DFT results

MgO (Fm-3m), +3% shear strain between [001] and [110]
functional: HSE06
calculated lowest direct band-gap energy E_dir: 6.390 eV
measured: unstrained MgO (Fm-3m): band gap 7.7 eV (direct, optical)

In₂GaP₂Sb (I4̄m2)
functional: r2SCAN
calculated lowest direct band-gap energy E_dir: 0.401 eV

Nb₅Pb (Cmmm)
functional: MACE-MPA-0 (machine-learned potential)
lowest q = 0 optical phonon frequency ν_opt (minus sign if imaginary): 75.71 1/cm

Ca₂Ag₂SeTeF₂ (P4mm), at the lattice parameters of Sr₂Ag₂SeTeF₂
functional: PET-MAD-S 1.6 (machine-learned potential)
remark: without LO-TO splitting
top zone-centre optical mode: 256 1/cm

brookite TiO₂ (Pbca)
functional: r2SCAN+D3(BJ)-ATM
cell volume per atom: 10.7 A^3/atom
measured: volume 10.72 Å³/atom (diffraction)

TiIrRhCu (F4̄3m)
functional: PBEsol
ΔH_f: -0.48 eV/atom

ScPtZn (P6̄2m)
functional: PBEsol
density of states within about 0.2 eV of the Fermi energy: 0.752 states/eV per atom

KBaBiI6 (P312)
functional: AK13
calculated lowest direct band-gap energy E_dir: 3.635 eV

AlB2-type TiB2 (P6/mmm)
functional: HSE06
remark: without LO-TO splitting
top zone-centre optical mode: 920 1/cm

Ca₂CO₄ (Pnma)
functional: GW (G0W0 from r2SCAN)
calculated VBM–CBM gap: 6.14 eV

ZnCdPb2P3As (P1)
functional: SG4
remark: doubtful: it includes the strain energy of another functional's geometry
ΔH_f: 0.12 eV/atom

GaGe₂P (I4̄2d)
functional: PET-OMat-S (machine-learned potential)
elastic tensor component C44: 49.26 GPa
isotropic Poisson ratio (VRH): 0.225
Vickers hardness (empirical model): 6.020 GPa
longitudinal sound velocity v_l (polycrystalline): 4.986 km/s
polycrystalline transverse sound velocity: 2.971 km/s
Debye temperature from elastic wave velocities: 346.3 K

FeP4 (C2221)
functional: HSE06
ΔH_f: -0.26 eV/atom

Sc₂ZrGaC (P4/mmm)
functional: PET-OMat-S (machine-learned potential)
remark: without LO-TO splitting
top zone-centre optical mode: 562 1/cm

Zn₂SeS (Cm)
functional: Stillinger-Weber (force field)
cell volume per atom: 21.5 A^3/atom

B₅N₃PAs (Imm2), pressurized to 8 GPa
functional: PBEsol
cell volume per atom: 8.0 A^3/atom

K₂Mg₂Si₂O₇ (P3̄1m)
functional: SCAN0
calculated VBM–CBM gap: 8.23 eV

LiCuGa₂Se₂S₂ (C2)
functional: DD-RSH-CAM
calculated VBM–CBM gap: 3.15 eV

Na2CdZrO4 (I-4)
functional: r2SCAN
ΔH_f: -2.26 eV/atom

BaMnAs (P4/nmm), at the lattice parameters of BaMnP
functional: LDA
density of states within about 0.2 eV of the Fermi energy: 0.699 states/eV per atom
spin polarization near E_F: -14.94 %
largest single-site spin moment (m_max): 1.720 μB

Rb₄TlF₅ (I4)
functional: r2SCAN
unit-cell edge length a: 8.848 Å
lattice parameter c: 5.681 Å
volumetric mass density: 4.789 g cm⁻³
nearest-neighbor distance averaged over all atoms: 2.718 Å

MgYAu2 (P4/mmm)
functional: HSE06
density of states within about 0.4 eV of the Fermi energy: 0.414 states/eV per atom

TiAg2Sb (P4/mmm)
functional: r2SCAN+SOC
ΔH_f: -0.09 eV/atom

Sc₃RuRh₂ (P3̄m1)
functional: r2SCAN
remark: doubtful: it includes the strain energy of another functional's geometry
ΔH_f: -0.95 eV/atom

Ca2PdO4 (Cmmm)
functional: PBEsol
lowest q = 0 optical phonon frequency ν_opt (minus sign if imaginary): 127.8 1/cm
mean clamped-ion dielectric constant: 4.849
directionally averaged long-wavelength refractive index: 2.202

HfRe (Pm3̄m)
functional: PBEsol
density of states within about 0.2 eV of the Fermi energy: 0.701 states/eV per atom
⟨v_F⟩: 7.002 10⁵ m/s
isotropic shear modulus μ (Hill approximation): 86.76 GPa
Young's modulus E in the Hill approximation: 230.3 GPa
elastic tensor component C11: 346.6 GPa
elastic tensor component C12: 160.0 GPa

TaNi₂Si₃ (P4̄m2)
functional: SevenNet-l3i5 (machine-learned potential)
ΔH_f: -0.38 eV/atom

InSbO₄ (I4₁/amd), at the lattice parameters of InPO₄
functional: r2SCAN
remark: doubtful: two programs disagree under PBEsol
calculated VBM–CBM gap: 2.70 eV

wurtzite GaP, -2.25% biaxial strain parallel to (112̄0)
functional: LDA
ΔE vs. the undeformed cell: 12.46 meV atom⁻¹
mean biaxial stress (tension positive): -4.436 GPa

LiTiRhSn (F4̄3m)
functional: LDA
ΔH_f: -0.74 eV/atom

Sc₂Te₂S (C2/c)
functional: PET-OMAD-S (machine-learned potential)
ΔH_f: -1.41 eV/atom

Lu6As2PSb3 (C2/m)
functional: OFR2
density of states within about 0.4 eV of the Fermi energy: 0.161 states/eV per atom